Crystal	Symmetry	Theory	Bulk elastic modulus [GPa]	observed
Co3Be4B2	P-62m, No. 189	DFT-r2SCAN	214	-
Cu2Mg2Hg3CdGa2Te10	C2	r2SCAN+rVV10	47	-
LuYO3	P63cm, No. 185	DFT-r2SCAN	148	-
RbLi2I2Br	P-4m2, No. 115	r2SCAN+rVV10	18	-
MgZnGe2As4	Pc, No. 7	r2SCAN+rVV10	66	-
MgBeTeS	R3m, No. 160	r2SCAN+rVV10	59	-
molybdic oxide	Pbcm, No. 57	r2SCAN+U	33	-
Ca2TeSe	R-3m, No. 166	r2SCAN+rVV10	47	-
CsPaO3	Pm-3m, No. 221	DFT-r2SCAN	142	-
Sn2Ta2O9	P2/m, No. 10	DFT-r2SCAN	189	-
Ca4Tm9H4O8F15	P63mc, No. 186	DFT-r2SCAN	126	-
calcium metavanadate	C2/c, No. 15	r2SCAN+U	30	CaV2O6 (C2/m): bulk modulus 49.1 GPa (powder, high-pressure synchrotron X-ray diffraction)
Ba3Nd2F12	P-6, No. 174	DFT (LDA)	72	-
Li3MgHf8Zr4N16	P4/mmm, No. 123	DFT-r2SCAN	240	-
AgInTeSe	I212121, No. 24	r2SCAN+D4	47	-
Mg5Al16O3	I4/mmm, No. 139	DFT-r2SCAN	83	-
Li3Cu12Si4	I-43d	DFT-r2SCAN	129	-
PtSnSe	Pca21	r2SCAN+rVV10	123	-
niobium(IV) carbide	P63/mmc, No. 194	DFT-r2SCAN	305	NbC (Fm-3m): bulk modulus 296 GPa
A15 Ta3Sb	-	DFT-PBEsol	202	-
OsRh3In4	Im-3m, No. 229	r2SCAN+rVV10	190	-
WB	Cmcm	DFT-r2SCAN	354	WB (I41/amd): bulk modulus 381 GPa (powder, radial X-ray diffraction in a diamond anvil cell to 36 GPa)
scandium(III) selenide	Fddd, No. 70	DFT-r2SCAN	52	-
sodium ferrate	Cmcm, No. 63	r2SCAN+U	45	-